When L12 Zn3Ti (space group Pm-3m, no. 221) is calculated with DFT (PBEsol), the volume is 14.4 Å³ per atom. Experimentally, it has a volume of 15.20 Å³/atom (diffraction). We ran GW (G0W0@PBE) on 1T-HfSe2 (space group P-3m1) and found that its computed smallest direct gap is 2.164 eV. As measured, it has a smallest direct gap of 2.02 eV (1T, reflectivity). We ran DFT (r2SCAN) on Nb4AsP3 (space group C2) (+1.5% shear strain between [001] and [010]) and found that its mean distance to the nearest neighbour is 2.540 Å, its shortest distance from Nb to its first shell of neighbours is 2.522 Å and its longest distance from Nb to its first shell of neighbours is 2.601 Å. When SrKCO3F (space group P-6m2, no. 187) (in the unit cell of KCaCO3F) is calculated with GLLB-SC (remark: doubtful), the hole mass (harmonic mean over directions) is 3.255 m_e. When Fe2Mn (space group P-3m1, no. 164) (+0.75% biaxial strain parallel to (10-10)) is calculated with DFT (PBE), the volume is 11.4 Å³ per atom. When ordered Mg0.25Cd0.75Se (space group Amm2, no. 38) is calculated with DFT (PBE) (remark: doubtful), the static permittivity is 10.4. When Ni2Pd3PtFe2 (space group Amm2, no. 38) (+3.6% uniaxial deformation along [010], cell otherwise fixed) is calculated with DFT (PBEsol), the density of states within about 0.2 eV of the Fermi level is 0.843 states/eV per atom, the spin polarisation near the Fermi level is -61.25 %, the largest spin moment on one atom is 3.163 μB, the energy relative to the unstrained cell is 14.06 meV/atom and the uniaxial stress, positive in tension is 9.503 GPa. We ran DFT (PBE) on ordered Ge0.5Si0.5O2 (space group I4_1md, no. 109) and found that its computed band gap is 3.18 eV. When ordered In0.75Al0.25P0.5As0.5 (space group Cm, no. 8) (in the unit cell of Ga3AlP2As2) is calculated with DFT (PBEsol), the mean distance to the nearest neighbour is 2.347 Å and the mean distance from the In site to its 4 nearest neighbours is 2.440 Å. We ran DFT-LDA on cubic TiCaO3 and found that its mean electron mass is 0.55 electron masses. When C (space group Fd-3m, no. 227) (-0.5% biaxial strain parallel to (001)) is calculated with SCC-DFTB (tight binding), the energy relative to the unstrained cell is 1.156 meV/atom and the mean in-plane stress, positive in tension is -6.644 GPa. When IrNa4O4 (space group I4/m, no. 87) (external pressure of 15 GPa) is calculated with PET-OMAD-S (machine-learned potential), the volume is 11.0 Å³ per atom. We ran DFT (PBEsol) on Cd3Ga2O6 (space group R3m) (+1.5% uniaxial strain along [11-20]) and found that its mean transverse strain is -0.652 %. When In4PAs3 (space group R3m) (+2.4% uniaxial strain along [11-20]) is calculated with DFT (r2SCAN), the energy relative to the unstrained cell is 3.879 meV/atom and the uniaxial stress, positive in tension is 1.848 GPa. When KBa4Sb3O (space group I4/mcm) (-0.75% biaxial strain in the (010) plane) is calculated with SevenNet-l3i5 (machine-learned potential), the energy relative to the unstrained cell is 0.544 meV/atom and the mean in-plane stress, positive in tension is -0.305 GPa. We ran PET-OMat-S+D3(BJ) (machine-learned potential) on corundum-type In2O3 (space group R-3c) (+1% biaxial strain in the (0001) plane) and found that its volume is 13.2 Å³ per atom. In the lab, unstrained In2O3 (R-3c) shows a volume of 12.61 Å³/atom (diffraction). We ran DFT (PBE) on SnNiDy (space group Pnma, no. 62) and found that its energy of formation is -0.68 eV per atom. When W2VCN2 (space group Cm, no. 8) (+1.5% biaxial strain parallel to (010)) is calculated with DFT (PBE), the volume is 10.0 Å³ per atom. We ran DFT (r2SCAN) on ordered In0.6Ga0.4As (space group R3m, no. 160) (-0.8% biaxial strain parallel to (11-20)) and found that its lattice constant c is 51.12 Å, its density is 5.499 g/cm³, its mean distance to the nearest neighbour is 2.516 Å, its shortest distance from In to its first shell of neighbours is 2.591 Å, its longest distance from In to its first shell of neighbours is 2.631 Å and its strain normal to the (11-20) plane is 0.534 %. We ran Stillinger-Weber (force field) on Hg3S2Se (space group P31m, no. 157) and found that its volume is 26.1 Å³ per atom. We ran hybrid DFT (HSE06) on WSnO5 (space group I4mm, no. 107) and found that its computed band gap is 3.77 eV. When ordered Ge0.75Si0.25 (space group P-4m2, no. 115) (+2% uniaxial deformation along [001], cell otherwise fixed) is calculated with DFT (PBE) (remark: without LO-TO splitting), the top optical phonon is 375 cm⁻¹. We ran DFT (r2SCAN) on CdZn2Se3 (space group Cmc2_1, no. 36) (in the unit cell of Zn2CdS3) and found that its computed smallest direct gap is 2.112 eV. We ran DFT (r2SCAN) on V3NbO8 (space group Cm, no. 8) and found that its energy of formation is -2.71 eV per atom. When Hf2ZrTiO8 (space group C222) (+1% biaxial strain in the (001) plane) is calculated with PET-MAD-S 1.6+D3(BJ) (machine-learned potential), the energy relative to the unstrained cell is 1.458 meV/atom and the mean in-plane stress, positive in tension is 1.768 GPa. We ran DFT (PBEsol) on Ga5SbP6 (space group P3m1, no. 156) (in the unit cell of Ga5AlP6) and found that its density of states within about 0.4 eV of the Fermi level is 0.246 states/eV per atom. When theta-Fe3C (+1% uniaxial strain parallel to [001]) is calculated with RPBE, the net moment is 1.45 μB per atom. In the lab, unstrained Fe3C (cementite, Pnma) shows a saturation moment per atom of 1.2 μB (291 K, average per Fe atom at 18 C). We ran optB88-vdW on HgSiNP (space group P3m1, no. 156) and found that its bulk modulus is 87 GPa. We ran MACE-MPA-0+D3(BJ) (machine-learned potential) on MgZn5O6 (space group Cm) (remark: without LO-TO splitting) and found that its top optical phonon is 566 cm⁻¹. When Au2ClBr (space group P3m1) is calculated with SevenNet-l3i5 (machine-learned potential) (remark: doubtful: it relaxed to a cell whose proportions differ from the given one's by over 8%), the energy of formation is 0.06 eV per atom. When Pd2TaHfSi4 (space group Pm, no. 6) (+1% biaxial strain parallel to (100)) is calculated with DFT-LDA, the density of states within about 0.2 eV of the Fermi level is 0.307 states/eV per atom. When Fe5Co3 (space group Cmmm) (+1.5% biaxial strain in the (001) plane) is calculated with DFT (PBE), the longest distance from Fe to its first shell of neighbours is 2.502 Å and the strain normal to the (001) plane is -1.051 %.